{"formula": "MgLaLuO4", "sg": "I4mm", "xc": "DFT (PBEsol)", "a-axis length [Å]": 3.808, "length of lattice vector c [Å]": 11.97, "ρ [g/cc]": 7.694, "mean NN distance [Å]": 2.046, "minimum distance from O to its nearest neighbors [Å]": 1.905, "longest O–X distance (X = first-shell neighbor) [Å]": 2.288}
{"formula": "orthorhombic tridymite (silica)", "sg": "C2221", "case": "(001) biaxial strain, ε = -2.4%", "xc": "DFT (PBE)", "a-axis length [Å]": 4.927, "b-axis length [Å]": 8.709, "length of lattice vector c [Å]": 8.392, "ρ [g/cc]": 2.216, "mean NN distance [Å]": 1.620, "minimum distance from Si to its nearest neighbors [Å]": 1.615, "expt.": "SiO2 (C2221): a = 5.034, b = 8.755, c = 8.212 Å (diffraction, on the paper's own axes); unstrained SiO2 (α-tridymite, C2221): density 2.26 g/cm³ (natural mineral)"}
{"formula": "orthorhombic GaB5As6", "sg": "Pmm2", "xc": "r2SCAN meta-GGA", "a-axis length [Å]": 3.472, "b-axis length [Å]": 10.51, "length of lattice vector c [Å]": 4.943, "ρ [g/cc]": 5.280, "mean NN distance [Å]": 2.105, "minimum distance from As to its nearest neighbors [Å]": 2.058}
{"formula": "Zr3HfO8", "sg": "P-4m2", "xc": "DFT (PBEsol)", "a-axis length [Å]": 3.575, "length of lattice vector c [Å]": 10.32, "ρ [g/cc]": 7.306, "mean NN distance [Å]": 2.070, "minimum distance from O to its nearest neighbors [Å]": 2.070, "longest O–X distance (X = first-shell neighbor) [Å]": 2.072}
{"formula": "rhombohedral sodium bifluoride (NaHF2)", "sg": "R-3m", "case": "-1.2% uniaxial deformation along [0001]", "xc": "DFT (PBEsol)", "a-axis length [Å]": 3.507, "length of lattice vector c [Å]": 13.61, "ρ [g/cc]": 2.130, "mean NN distance [Å]": 1.436, "minimum distance from Na to its nearest neighbors [Å]": 2.317, "longest Na–X distance (X = first-shell neighbor) [Å]": 2.317, "expt.": "unstrained NaHF2 (CsCl2I type, R-3m): a = 3.468, c = 13.76 Å (298 K); unstrained NaHF2 (R-3m): density 2.14 g/cm³"}
{"formula": "orthorhombic MnCdGeO4", "sg": "Imma", "case": "(001) biaxial strain, ε = +1.2%", "xc": "DFT (PBEsol)", "a-axis length [Å]": 6.092, "b-axis length [Å]": 6.225, "length of lattice vector c [Å]": 8.900, "ρ [g/cc]": 5.982, "mean NN distance [Å]": 1.982, "minimum distance from O to its nearest neighbors [Å]": 1.866}
{"formula": "LiInSn2As4", "sg": "I-4", "case": "at 3 GPa", "xc": "DFT (PBE)", "a-axis length [Å]": 5.970, "length of lattice vector c [Å]": 11.83, "ρ [g/cc]": 5.191, "mean NN distance [Å]": 2.506, "mean In-site bond distance (CN = 4) [Å]": 2.645}
{"formula": "NbTaPdS6", "case": "atomically thin sheet, uniaxial strain ε_xx = +3%, x ∥ shortest lattice vector", "xc": "DFT (PBE)", "a-axis length [Å]": 3.381, "b-axis length [Å]": 18.20, "mean NN distance [Å]": 2.419, "separation of the outermost nuclei along the surface normal [Å]": 3.633, "minimum distance from S to its nearest neighbors [Å]": 2.342, "longest S–X distance (X = first-shell neighbor) [Å]": 2.616}
{"formula": "tetragonal NiCo4Si10", "sg": "I4/mmm", "xc": "DFT (PBEsol)", "a-axis length [Å]": 3.761, "length of lattice vector c [Å]": 26.62, "ρ [g/cc]": 5.073, "mean NN distance [Å]": 2.293, "minimum distance from Co to its nearest neighbors [Å]": 2.278, "longest Co–X distance (X = first-shell neighbor) [Å]": 2.316}
{"formula": "ZnSiN2", "sg": "R3m", "xc": "DFT (PBE)", "a-axis length [Å]": 3.089, "length of lattice vector c [Å]": 15.67, "ρ [g/cc]": 4.673, "mean NN distance [Å]": 1.793, "minimum distance from N to its nearest neighbors [Å]": 1.663, "longest N–X distance (X = first-shell neighbor) [Å]": 2.126}
{"formula": "orthorhombic MoW2NbSe8", "sg": "Imm2", "case": "under 3 GPa", "xc": "PBE+D3(BJ)", "a-axis length [Å]": 3.283, "b-axis length [Å]": 24.52, "length of lattice vector c [Å]": 5.690, "ρ [g/cc]": 8.613, "mean NN distance [Å]": 2.530, "minimum distance from Nb to its nearest neighbors [Å]": 2.551}
{"formula": "Al6PAs2Sb3", "sg": "P3m1", "case": "+2.25% biaxial strain in the (0001) plane", "xc": "DFT (PBEsol)", "a-axis length [Å]": 4.257, "length of lattice vector c [Å]": 20.20, "ρ [g/cc]": 3.708, "mean NN distance [Å]": 2.528, "minimum distance from As to its nearest neighbors [Å]": 2.466, "longest As–X distance (X = first-shell neighbor) [Å]": 2.561}
{"formula": "rhombohedral Tl2PrLi", "sg": "R-3m", "xc": "DFT (PBE)", "a-axis length [Å]": 5.318, "length of lattice vector c [Å]": 12.98, "ρ [g/cc]": 8.723, "mean NN distance [Å]": 3.241, "minimum distance from Li to its nearest neighbors [Å]": 3.237, "longest Li–X distance (X = first-shell neighbor) [Å]": 3.258}
{"formula": "HfReS2Se2", "sg": "P-6m2", "xc": "PBE+D3(BJ)", "a-axis length [Å]": 3.424, "length of lattice vector c [Å]": 12.15, "ρ [g/cc]": 7.900, "mean NN distance [Å]": 2.531, "minimum distance from Se to its nearest neighbors [Å]": 2.635, "longest Se–X distance (X = first-shell neighbor) [Å]": 2.635}
{"formula": "tetragonal ordered Sn0.1Si0.4Ge0.5", "sg": "I-4m2", "case": "+2% uniaxial deformation along [001]", "xc": "DFT (PBEsol)", "a-axis length [Å]": 3.972, "length of lattice vector c [Å]": 28.82, "ρ [g/cc]": 4.339, "mean NN distance [Å]": 2.436, "minimum distance from Ge to its nearest neighbors [Å]": 2.412, "longest Ge–X distance (X = first-shell neighbor) [Å]": 2.593}
{"formula": "orthorhombic ordered Ta1.5Nb0.5O5", "sg": "Amm2", "case": "(001) biaxial strain, ε = -0.8%", "xc": "DFT (PBEsol)", "a-axis length [Å]": 7.084, "b-axis length [Å]": 7.092, "length of lattice vector c [Å]": 9.534, "ρ [g/cc]": 5.518, "mean NN distance [Å]": 1.868, "minimum distance from Ta to its nearest neighbors [Å]": 1.865}